First-principles data

Task: estimate the r2SCAN meta-GGA result for hexagonal Ga2CoZr6 (P-62m) (remark: the magnetic order is undecided).
Answer: maximum local moment m_max 0.11 μ_B, J_s 0.08 T, absolute DOS spin polarization at E_F 10 % and magnetic energy difference ΔE = E_other − E_FM (lowest-energy other order) 2 meV per magnetic atom

Task: estimate the r2SCAN+U result for orthorhombic Ti2CaO4 (Cmcm).
Answer: maximum local moment m_max 0.64 μ_B, J_s 0.00 T and magnetic energy difference ΔE = E_other − E_FM (lowest-energy other order) -112 meV per magnetic atom

Q: What does r2SCAN meta-GGA give for SnMn3N antiperovskite (remark: the magnetic order is undecided)?
A: The maximum local moment m_max is 3.17 μ_B, the J_s is 0.00 T, the absolute DOS spin polarization at E_F is 0.00 % and the magnetic energy difference ΔE = E_other − E_FM (lowest-energy other order) is -195 meV per magnetic atom.
Measurements on it find an ordered moment of 2.5 μB (powder, for Mn, 250 K, neutron diffraction) and a saturation moment per atom of 0.396 μB (perovskite, ferromagnetic, per Mn atom).

Task: estimate the r2SCAN meta-GGA result for trigonal NiAs2O6 (P-31m).
Answer: maximum local moment m_max 1.71 μ_B, J_s 0.00 T and magnetic energy difference ΔE = E_other − E_FM (lowest-energy other order) -11 meV per magnetic atom
Experiment gives it an ordered moment of 2.11 μB (for Ni).

Task: estimate the r2SCAN+U result for monoclinic V2O4F (Cc).
Answer: maximum local moment m_max 0.70 μ_B, J_s 0.00 T and magnetic energy difference ΔE = E_other − E_FM (lowest-energy other order) -4 meV per magnetic atom

Task: estimate the r2SCAN+U+rVV10 result for tetragonal CuSr2O3Cl (P4/nmm).
Answer: maximum local moment m_max 0.78 μ_B, J_s 0.00 T and magnetic energy difference ΔE = E_other − E_FM (lowest-energy other order) -124 meV per magnetic atom

Task: estimate the r2SCAN meta-GGA result for trigonal Ta2FeBa3O9 (P-3m1).
Answer: maximum local moment m_max 3.43 μ_B and J_s 0.00 T

Task: estimate the r2SCAN meta-GGA result for cubic Co4FeHf (F-43m).
Answer: maximum local moment m_max 3.12 μ_B, J_s 1.35 T, absolute DOS spin polarization at E_F 30 % and magnetic energy difference ΔE = E_other − E_FM (lowest-energy other order) 97 meV per magnetic atom

Q: What does r2SCAN meta-GGA give for hexagonal Tl4Sc5 (P63/mcm) (remark: the magnetic order is undecided)?
A: The maximum local moment m_max is 0.21 μ_B, the J_s is 0.05 T, the absolute DOS spin polarization at E_F is 34 % and the magnetic energy difference ΔE = E_other − E_FM (lowest-energy other order) is 1 meV per magnetic atom.

Task: estimate the r2SCAN+rVV10 result for rhombohedral Co3Te8 (R-3).
Answer: maximum local moment m_max 0.52 μ_B, J_s 0.04 T, absolute DOS spin polarization at E_F 84 % and magnetic energy difference ΔE = E_other − E_FM (lowest-energy other order) 5 meV per magnetic atom

Q: What does r2SCAN meta-GGA give for AlB2-type manganese diboride?
A: The maximum local moment m_max is 2.92 μ_B, the J_s is 0.00 T, the absolute DOS spin polarization at E_F is 0.00 % and the magnetic energy difference ΔE = E_other − E_FM (lowest-energy other order) is -209 meV per magnetic atom.
In experiments on it, the ordered moment is 2.6 μB (powder, for Mn, neutron diffraction) and the saturation moment per atom is 0.0633 μB (AlB2 type).

Task: estimate the r2SCAN meta-GGA result for PrRh3B (Pm-3m) (remark: 4f moments left out; the magnetic order is undecided).
Answer: maximum local moment m_max 0.22 μ_B, J_s 0.09 T, absolute DOS spin polarization at E_F 21 % and magnetic energy difference ΔE = E_other − E_FM (lowest-energy other order) 3 meV per magnetic atom